In experiments on unstrained HgTe (F-43m), the volume is 34.01 Å³/atom (diffraction). Within SevenNet-l3i5 (machine-learned potential), wurtzite mercury telluride (-1.2% equibiaxial strain in (11-20)) is found to have a mean atomic volume of 36.6 Å³ per atom.
Within PET-OMat-S (machine-learned potential), Ge7Si5 (space group Cm) (-3.6% equibiaxial strain in (001)) is found to have a mean atomic volume of 21.1 Å³ per atom.
HfSi5Ge5C (space group Cm) was studied in LAK (remark: doubtful: it includes the strain energy of another functional's geometry), where its E_form equals 0.10 eV per atom.
Within DFT-PBE, V4FeAl (space group P4/mcc) is found to have a net magnetization of 0.00 μB/atom.
Within PET-MAD-S 1.6 (machine-learned potential), Li2MgPb (space group P63/mmc) is found to have an isotropic shear modulus μ (Hill approximation) of 20.90 GPa, a Hill Young's modulus EH of 50.51 GPa, a C11 of 78.46 GPa, a C12 of 25.97 GPa, a C13 of 2.57 GPa and a C33 of 52.85 GPa.
Within DFT-r2SCAN, LaZn2 (space group P6/mmm) ([1-100]–[0001] shear strain: +1.5%) is found to have a theoretical Eg of 0.00 eV.
Within DFT-PBE, YGaN2 (space group P-4m2) (+0.75% axial strain in the [001] direction) is found to have a directionally averaged hole effective mass (harmonic mean) of 1.499 m_0, a total energy per atom referenced to zero strain of 0.194 meV per atom and a longitudinal stress in uniaxial tension (+) or compression (−) of 0.596 GPa.
Within RPBE, B32 LiCd is found to have a theoretical Eg of 0.00 eV.
Within SevenNet-0 (machine-learned potential), ordered MgSe0.75Te0.25 (space group Cm) (remark: without LO-TO splitting) is found to have a highest phonon wavenumber at q = 0 (without LO–TO splitting) of 267 cm⁻¹.
Within DFT-PBE, SiZrO4 (space group P21) is found to have an electron effective mass of 1.28 m_0.
GeSn5N8 (space group F-43m) (+1.5% uniaxial strain along [001]) was studied in DFT-r2SCAN, where its calculated density equals 7.247 g/cm3, its ⟨dNN⟩ equals 2.059 angstrom, its shortest Ge nearest-neighbour distance equals 1.974 angstrom, its maximum distance from Ge to its first-shell neighbors equals 1.974 angstrom and its avg. transverse strain εT equals -0.451 %.
hexagonal potassium hexafluoromanganate(IV) was studied in DFT-r2SCAN, where its maximum site-projected spin moment equals 2.820 μB.
Within PW91, a two-dimensional crystal of ordered MoSe1.75S0.25 (+1% in-plane biaxial strain) (remark: doubtful) is found to have an IP of 5.38 eV.
inverse perovskite Ba3PbO was studied in optB88-vdW, where its K0 equals 39 GPa.
In4Ga2N3As3 (space group Cm) was studied in PET-MAD-S 1.6 (machine-learned potential), where its isotropic shear modulus μ (Hill approximation) equals 38.81 GPa, its Hill Young's modulus EH equals 101.9 GPa, its VRH Poisson's ratio equals 0.313, its Vickers hardness HV from an empirical formula equals 5.861 GPa, its polycrystalline longitudinal elastic wave velocity vl equals 4.819 km s⁻¹ and its transverse wave speed cT in a polycrystalline solid equals 2.515 km s⁻¹.
Within DFT-PBE, Hf3Si3N8 (space group Pm) is found to have a theoretical Eg of 2.21 eV.
Within DFT-PBE, ordered AlSe0.5S0.5 (space group P-6m2) is found to have a theoretical minimum direct band gap of 2.334 eV.
Within PET-MAD-S 1.6 (machine-learned potential), Ca4ScNbSe8 (space group C2/m) is found to have an E_form of -1.66 eV per atom.
In the lab, Pt2Sn3 (P63/mmc) shows a volume of 21.08 Å³/atom (diffraction). Pt2Sn3 (space group P63/mmc) was studied in DFT-PBE, where its mean atomic volume equals 22.3 Å³ per atom.
Sc3TiN4 (space group Pm-3m) (fixed YSc3N4 cell) was studied in DFT-PBE, where its K0 equals 123 GPa.
When ZnTe (F-43m) is measured, the band gap is 2.26 eV (cubic, 300 K). zinc telluride (ZnTe) (space group F-43m) was studied in HSE06@PBE, where its theoretical minimum direct band gap equals 2.189 eV.
Within DFT-r2SCAN, Hf5N5O2 (space group C2/m) (-1.5% uniaxial strain along [010], other dimensions held) is found to have a ⟨dNN⟩ of 2.150 angstrom, a shortest Hf nearest-neighbour distance of 2.100 angstrom and a maximum distance from Hf to its first-shell neighbors of 2.392 angstrom.
MgFeO3 (space group R-3) was studied in DFT-PBE, where its cell parameter a equals 4.954 angstrom, its c-axis length equals 13.71 angstrom, its calculated density equals 4.381 g/cm3 and its ⟨dNN⟩ equals 1.919 angstrom.
Within DFT-PBE, P3-sodium cobalt oxide is found to have a mean atomic volume of 9.9 Å³ per atom.